crystal, symmetry, system, functional, volume [Å³ per atom], measured
tetragonal Pd4B, #91, -, DFT-r2SCAN, 14, -
CuTe, R-3m, -, r2SCAN+D4, 24, CuTe (Pmmn): volume = 22.45 Å³/atom (diffraction)
monoclinic Ag8Cd3MnSn4Te12SeS3, #6, -, r2SCAN+rVV10, 31, -
trigonal CaLa3Ni4, #156, -, DFT-r2SCAN, 26, -
CuAsTe, P-3m1, -, DFT-r2SCAN, 25, -
tetragonal Fe4AlSb2, #140, -, DFT-r2SCAN, 16, -
LaLuSe3, Pnma, -, r2SCAN+rVV10, 25, -
hexagonal RbF, #194, -, r2SCAN+rVV10, 22, RbF (Fm-3m): volume = 22.43 Å³/atom (diffraction)
tetragonal Na2PtCuAl4Ge2, #129, -, DFT-r2SCAN, 18, -
rhombohedral Hf3NbC4, #166, -, DFT-r2SCAN, 12, -
trigonal LiGaSe2, #156, -, r2SCAN+rVV10, 23, LiGaSe2 (Pna21): volume = 22.98 Å³/atom (diffraction)
cubic CsAg4I5, #198, -, r2SCAN+rVV10, 36, -
monoclinic LiCuAl2Se2S2, #5, -, DFT-HSE06, 21, -
trigonal Y4Cu2Te3, #164, -, DFT-r2SCAN, 26, -
orthorhombic AgTe5, #63, -, r2SCAN+D4, 29, -
orthorhombic AgAuSc2O4, #59, -, DFT-r2SCAN, 14, -
trigonal Ta3AuC2, #164, -, DFT-r2SCAN, 14, -
monoclinic LaAl4C3N, #8, -, DFT-r2SCAN, 12, -
monoclinic Na2Si4O9, #12, -, DFT-r2SCAN, 14, -
orthorhombic Al4Ge3Sb4SiO24, #25, -, r2SCAN+rVV10, 10, -
tetragonal Ba4AgSbTe2, #123, -, r2SCAN+rVV10, 43, -
MoO3, Pna21, -, r2SCAN+U, 14, MoO3 (Pnma): volume = 12.69 Å³/atom (diffraction)
hexagonal CrN, #187, no spin, DFT-r2SCAN, 8, CrN (Fm-3m): volume = 8.92 Å³/atom (diffraction)
cubic Mg3Ni2Ge, #227, -, DFT-r2SCAN, 15, -
CsSc15In12Hf3Se36, P2/m, no spin, r2SCAN+rVV10, 28, -
orthorhombic CoPt2Al6, #71, -, DFT-r2SCAN, 16, -
cubic Nb3WC4, #221, -, r2SCAN+rVV10, 11, -
hexagonal DyPdSb, #186, -, DFT-r2SCAN, 22, -
Ca2Ta3N6, P-31m, -, DFT-r2SCAN, 13, -
cubic MoSeCl, #216, -, DFT-r2SCAN, 21, -
orthorhombic CoVO4, #63, -, DFT-r2SCAN, 11, -
zinc-blende CdSe, -, -, DFT-r2SCAN, 29, CdSe (P63mc): volume = 28.05 Å³/atom (diffraction)